vacancy-ordered double perovskite Rb2PdCl6 (Fm-3m), (111) surface, 5.7 Å film
functional: r²SCAN
average nearest-neighbor distance: 2.567 Å
separation of the film's two opposite outermost atomic planes: 2.699 Å
minimum interatomic distance: 2.334 Å

CdSbSe3, neutral Se vacancy defect in a sheet, 30-atom host supercell
functional: PBE
remark: doubtful
ionization energy: 5.60 eV

Sr2Ni2SiGe (Pmm2), neutral Ge vacancy, 24-atom cell, from the pure elements
functional: PBEsol
energy of formation: 2.15 eV

BiSbSe2Te (R3m), two-dimensional (2D) nanosheet, 2-layer stack
functional: HSE06
calculated Eg (direct): 0.679 eV
measured: bulk BiSbSe2Te (tetradymite solid solution, R-3m): band gap = 0.3 eV (77 K, scanning tunneling spectroscopy)

copper (Fm-3m), Co at a substitutional site, 1 out of 27
functional: PBEsol
D(E) averaged from about 0.4 eV below to about 0.4 eV above EF: 0.389 states/eV per atom
spin polarization P close to the Fermi level: -15.18 %
total magnetic moment per cell: 0.421 μB
largest on-site spin moment: 0.450 μB

TiTaRu2Al2 (Pmm2)
functional: PBEsol
unit-cell parameter a: 3.085 Å
cell length b: 4.319 Å
c-axis lattice parameter: 13.28 Å

Al6P2As3Sb (Cm)
functional: PBEsol+D3
calculated band gap: 1.40 eV

Ag8S3O (F-43m)
functional: PBE+D3(BJ)
hole effective mass mh* harmonically averaged over directions: 0.527 m_e